First-principles data

We ran DFT-PBEsol on MoSb2 [Pnnm] and found that its volume is 23.0 Å3/atom.
When LiCaAlF6 (P-31c) is measured, the volume is 11.63 Å³/atom (diffraction). We ran vdW-DF on LiCaAlF6 [P-31c] and found that its volume is 12.5 Å3/atom.
When hcp Sn [P63/mmc] is calculated with LDA (VWN) (remark: doubtful), the average band velocity magnitude at E_F is 11.97 10⁵ m/s.
When titanium tetrabromide [C2/c] ((001)-plane biaxial strain: -2.4%) is calculated with DFT-PBE, the harmonic mean of the directional hole effective masses is 0.876 m₀.
In the lab, BaH2 (Pnma) shows a formation enthalpy of -40.9 kcal/mol, or -0.591 eV/atom (298 K). We ran DFT-PBEsol on barium hydride [Fm-3m] and found that its E_f is -0.48 eV atom⁻¹.
When SnCdTeSe [C2] is calculated with DFT (r2SCAN), the electronic density of states near the Fermi level (within about 0.2 eV) is 0.178 states/eV per atom.
We ran PBE+D3(BJ) on InAl2P2As [P3m1] (+2.25% shear strain between [1-100] and [11-20]) and found that its effective mass of electrons is 0.36 m₀.
When lithium metathioborate [P3m1] (+1% [0001] uniaxial strain) is calculated with GW (G₀W₀@PBE), the calculated smallest valence-to-conduction band gap at the same k-point is 2.525 eV.
We ran GW (G₀W₀@PBEsol) on SrPbZr2O6 [Pmm2] (+1.6% biaxial strain in the (010) plane, other dimensions held) and found that its calculated energy band gap is 4.39 eV.
When Ti8Al4CN3 [P-3m1] ((10-10)-plane biaxial strain: +1.5%) is calculated with PET-OMat-S (machine-learned potential), the volume is 13.8 Å3/atom.
We ran WC on Hf2ZrSiO8 [Cm] (P = 10 GPa) and found that its calculated energy band gap is 3.49 eV.
When GaAl2PAs2 [Cm] (-2.25% biaxial strain in the (001) plane, other dimensions held) is calculated with DFT-PBE, the calculated smallest valence-to-conduction band gap at the same k-point is 1.533 eV.
We ran PET-OMat-S (machine-learned potential) on MoCrC2S2 [P2/m] and found that its arithmetic mean of the Voigt and Reuss shear moduli is 81.63 GPa, its Young's modulus (Voigt–Reuss–Hill average) is 201.3 GPa, its Hill-averaged Poisson ratio is 0.233, its longitudinal sound velocity v_l (polycrystalline) is 6.942 km/s, its v_t (polycrystal) is 4.096 km/s and its Debye temperature from elastic wave velocities is 568.5 K.
When Al7Ga2P3As6 [Cm] (-4.5% uniaxial strain along [100]) is calculated with PET-OMAD-S (machine-learned potential), the E_strained − E_unstrained is 14.30 meV per atom and the uniaxial stress σ (positive in tension) is -4.549 GPa.
We ran DFT (r2SCAN) on NbMoN2 [P-3m1] (+1% biaxial strain in the (0001) plane) and found that its unit-cell edge length a is 2.917 angstrom, its c-axis length is 5.729 angstrom, its ρ is 8.530 g/cc, its mean nearest-neighbour distance is 2.203 angstrom, its smallest first-neighbour distance of nitrogen is 2.195 angstrom and its longest N bond length in the first coordination shell is 2.227 angstrom.
When Si3CGe2 [P3m1] (-1% biaxial strain in the (10-10) plane) is calculated with vdW-DF, the electronic density of states near the Fermi level (within about 0.2 eV) is 0.101 states/eV per atom.
We ran DFT (r2SCAN) on AlB2P2As [P3m1] ((10-10)-plane biaxial strain: +2%) and found that its volume is 15.5 Å3/atom.
We ran DFT (r2SCAN) on Ca2OF2 [Cmmm] (P = 1.5 GPa) and found that its longest Ca bond length in the first coordination shell is 2.437 angstrom and its dilatation ΔV/V is -2.573 %.
When LiCuTa2O6 [R32] is calculated with MACE-MPA-0 (machine-learned potential), the E_f is -2.51 eV atom⁻¹.
When nickeline (nickel arsenide) [P63/mmc] ((0001)-plane biaxial strain: -2%) is calculated with DFT-PBEsol, the frequency of the lowest Γ-point optical mode (negative values denote imaginary frequencies) is 141.0 cm-1.
When SnGeSi12 [R3m] is calculated with DFT-PBE, the calculated energy band gap is 0.00 eV.
When TiNbAlC [P-6m2] ((0001)-plane biaxial strain: -0.8%) is calculated with DFT (LDA), the electronic density of states near the Fermi level (within about 0.2 eV) is 0.329 states/eV per atom, the E_strained − E_unstrained is 2.103 meV per atom and the mean in-plane stress σ_∥ (positive = tensile) is -3.072 GPa.
We ran GFN1-xTB (tight binding) on Si2GeSn [P3m1] (P = 1 GPa) (remark: without LO-TO splitting) and found that its highest-frequency Γ mode without LO–TO splitting is 447 cm-1.
When zirconium titanate [P-421m] is calculated with DFT-PBEsol, the harmonic mean of the directional hole effective masses is 2.517 m₀.